DFT results

Cs4Li3Fe2Cr3O16 (P3, No. 143)
functional: r2SCAN+U
elastic shear modulus: 13 GPa
elastic modulus: 34 GPa

LiNbIr8 (Cm, No. 8)
functional: r2SCAN
elastic shear modulus: 154 GPa
elastic modulus: 395 GPa

CuTa3O8 (Ibam, No. 72)
functional: r2SCAN
elastic shear modulus: 93 GPa
elastic modulus: 244 GPa

NiHg (Pm-3m)
functional: r2SCAN
elastic shear modulus: 26 GPa
elastic modulus: 74 GPa

InGaSb2 (I-42d, No. 122)
functional: r2SCAN+rVV10
elastic shear modulus: 28 GPa
elastic modulus: 71 GPa

CdSb2Se2S2 (C2/m, No. 12)
functional: r2SCAN+D4
elastic shear modulus: 9 GPa
elastic modulus: 23 GPa

V2Mo2O11 (Imm2)
functional: r2SCAN+rVV10
elastic shear modulus: 45 GPa
elastic modulus: 110 GPa

MgHf2N3 (P6_3/mmc, No. 194)
functional: r2SCAN
elastic shear modulus: 138 GPa
elastic modulus: 341 GPa

YTa3O6 (P-62m, No. 189)
functional: r2SCAN
elastic shear modulus: 109 GPa
elastic modulus: 272 GPa

MgZnSi2P4 (P2_1, No. 4)
functional: r2SCAN+rVV10
elastic shear modulus: 45 GPa
elastic modulus: 116 GPa

Ca3Pd3Al (Cmcm, No. 63)
functional: r2SCAN
elastic shear modulus: 25 GPa
elastic modulus: 65 GPa

metamunirite (sodium metavanadate)
functional: r2SCAN+rVV10
elastic shear modulus: 24 GPa
elastic modulus: 60 GPa

SnNbO4 (Cm, No. 8)
functional: r2SCAN+rVV10
elastic shear modulus: 62 GPa
elastic modulus: 164 GPa

HfO2 (C2/m)
functional: r2SCAN
elastic shear modulus: 71 GPa
elastic modulus: 189 GPa
experiment: HfO2 (P21/c): shear modulus = 109.2 GPa (powder, sonic resonance at room temperature); HfO2 (monoclinic, P21/c): Young's modulus = 240 GPa (298 K)

CsInTe2 (C2/c, No. 15)
functional: r2SCAN+rVV10
elastic shear modulus: 6 GPa
elastic modulus: 16 GPa

Rb5AlO4 (Pca2_1, No. 29)
functional: r2SCAN
elastic shear modulus: 10 GPa
elastic modulus: 27 GPa